Calculated properties

CO$_2$ (carbon dioxide) (#198) / DFT (PBEsol) / ρ: 2.144 g/cm^3 / nearest-neighbor distance averaged over all atoms: 1.254 Å / cell length a: 6.484 Å / ⟨d⟩ from the C site to its 4 NNs: 1.520 Å; vs observed: CO2 (solid, Pa-3): density = 1.56 g/cm³ (solid)
ordered Sn$_{0.25}$Ge$_{0.25}$Si$_{0.5}$O$_2$ (#71) / rSCAN (remark: doubtful: it includes the strain energy of another functional's geometry) / E$_{form}$: -2.24 eV atom⁻¹
CoSb (P63/mmc), on the lattice of CoAs / DFT-LDA / magnetic moment per atom: 0.00 μB per atom
Fe$_5$Ni (#65) / EAM (force field) / mean atomic volume: 11.5 Å3/atom
cubic double perovskite ScPb$_2$SbO$_6$, (111) biaxial strain, ε = -1.5% / DFT (PBE) (remark: doubtful: the cells may differ in a second way, such as a distortion that only some of them made, so their differences needn't come from the stated change) / mean atomic volume: 13.6 Å3/atom
PtPdAu6 (P4/mmm) / MACE-MPA-0 (machine-learned potential) (remark: without LO-TO splitting) / highest optical phonon frequency at Γ: 148 cm-1
monoclinic dicopper tin trisulfide, (001) biaxial strain, ε = +1% / DFT-LDA / mean atomic volume: 19.2 Å3/atom; vs observed: unstrained Cu2SnS3 (Cc): volume = 20.11 Å³/atom (diffraction)
Sn3C2Ge (P3m1) / DFT-LDA / electronic DOS in a window of about ±0.4 eV centered on the Fermi energy: 0.199 states/eV per atom